Crystal; Symmetry; Case; Functional; Remark; Result; experiment
Hf2N2Se; Immm, no. 71; (100) facet, 12.4 Å film; TM; -; ionization energy 4.06 eV; -
CaFeC; P4/nmm, no. 129; -; DFT-r2SCAN; -; atomic volume 16.0 Å^3/atom; -
Cs2PbF6; P-3m1, no. 164; (11-20) facet, 9.6 Å film; DFT-HSE06; -; conduction band minimum below the vacuum level 3.89 eV; -
SrOs2O6; P-31m, no. 162; (10-11) facet, 3.4 Å film; HISS+SOC; -; ionization energy 5.19 eV; -
La3Pt3Ge; P-1, no. 2; neutral missing Ge atom (V_{Ge}), 28-atom cell, from the pure elements; r2SCAN+rVV10; -; ΔE_f 1.53 eV; -
CsLi3Ta3NbS12; R-3, no. 148; -; DFT-PBEsol; doubtful: the cell and its end members may not have kept one structure; enthalpy of mixing ΔH_mix from the Im-3 end members CsLi3Ta4S12 and CsLi3Nb4S12 0.139 meV atom⁻¹; -
Cs2CrHg2Br4; I4/mmm, no. 139; -; r2SCAN+rVV10; -; maximum spin magnetic moment on a single atom 3.603 μ_B; -
InGeTe3; P-31m, no. 162; -; rev-vdW-DF2; -; bulk modulus K 25 GPa; -
MnAu14Ge; Amm2, no. 38; neutral Mn self-interstitial (Mn_{i}), 32-atom cell, from the pure elements; r2SCAN+rVV10; doubtful: it includes the strain energy of another functional's geometry; ΔE_f 0.64 eV; -
1T-PdSe2; -; (11-20) facet, 5.6 Å film; HISS; -; vacuum work function 5.74 eV; PdSe2 (puckered pentagonal layered, Pbca): work function 4.88 eV (film, 20 layers, Kelvin probe force microscopy)
SrPt2InSb; P21/m, no. 11; (100) facet, 9.4 Å film; HSE12s+SOC; -; calculated E_g 0.00 eV; -
ZrTi3Ta4Ge4; Amm2, no. 38; -; DFT-r2SCAN; -; atomic volume 17.5 Å^3/atom; -
NiHfAs2; -; thin film exposing the (100) face, about 10 Å thick (on the ordered crystal's own axes), with P for the outermost As; DFT-HSE06; -; electronic density of states near the Fermi level (within about 0.2 eV) 0.423 states/eV per atom; -
Sr2Pt6BP; R-3m; neutral Sr vacancy, 30-atom cell, from the pure elements; DFT-r2SCAN; -; ΔE_f 4.03 eV; -
Au4Cu2LiZn2; C2/m, no. 12; -; vdW-DF3-opt1; -; atomic volume 14.7 Å^3/atom; -
ScAgV2O7; C2, no. 5; neutral missing O atom (Va_{O}) (site 3 of 4), 33-atom cell; DFT-HSE06; doubtful; calculated largest gap near E_F 1.552 eV; -
TaIr; Pmma, no. 51; (001) facet, 4.8 Å film; HSE12s; -; vacuum work function 4.61 eV; -
LiMnF4; P21/c; -; DFT-PBEsol; -; maximum spin magnetic moment on a single atom 3.324 μ_B; -
BaCuSb; P63/mmc, no. 194; (11-20) facet, 9.1 Å film; DFT-r2SCAN; -; ionization energy 3.38 eV; -
Rh8Ni; I4/mmm, no. 139; (110) facet, 22.5 Å film; r2SCAN+rVV10; -; electronic density of states near the Fermi level (within about 0.2 eV) 1.556 states/eV per atom; -
AmOCl; P4/nmm; (101) surface, 10.2 Å film; DFT-PBEsol; doubtful; vacuum work function 4.30 eV; -
Mo3Si4Ge2; C2; -; DFT-PBEsol; -; atomic volume 13.8 Å^3/atom; -
Pd7SnP2; Fmmm; (110) surface, 7.9 Å film; DFT-HSE06; -; calculated E_g 0.00 eV; -
WSTe; -; two-dimensional crystal; HLE16; -; conduction band minimum below the vacuum level 5.00 eV; -
Ta4SbS7; P-3m1, no. 164; far pair; rVV10; -; d_min(Sb–Sb) 4.463 Å; -
Bi2Si3O9; P63/m; K substituting for Bi, 1 in 4; SevenNet-0 (machine-learned potential); -; substitution energy E_sub 1.98 eV; -
IrRhCoCu; P3m1, no. 156; -; DFT-r2SCAN; -; "electronic density of states near the Fermi level (within about 0.4 eV) 0.731 states/eV per atom; spin polarisation near the Fermi level -11.75 %; maximum spin magnetic moment on a single atom 2.116 μ_B"; -
Ag6AsPS6; R3, no. 146; -; DFT (LDA); -; harmonic average of the effective mass of holes over crystal directions 0.581 m_e; -
Nb6FeRh; Pm-3, no. 200; neutral Fe-on-Rh antisite defect (Fe_{Rh}), 32-atom cell, from the pure elements; DFT-PBEsol; -; ΔE_f 0.94 eV; -
AgHg2BSe4; I-4, no. 82; (100) facet, 8.6 Å film; DFT-r2SCAN; -; conduction band minimum below the vacuum level 4.24 eV; -
LiGeBiTe3; P3m1, no. 156; (11-20) facet, 4.3 Å film; DFT (LDA); doubtful: it includes the strain energy of another functional's geometry; surface energy 0.33 J/m²; -
SrY3In2; Pmc21, no. 26; -; BLYP; -; calculated E_g 0.00 eV; -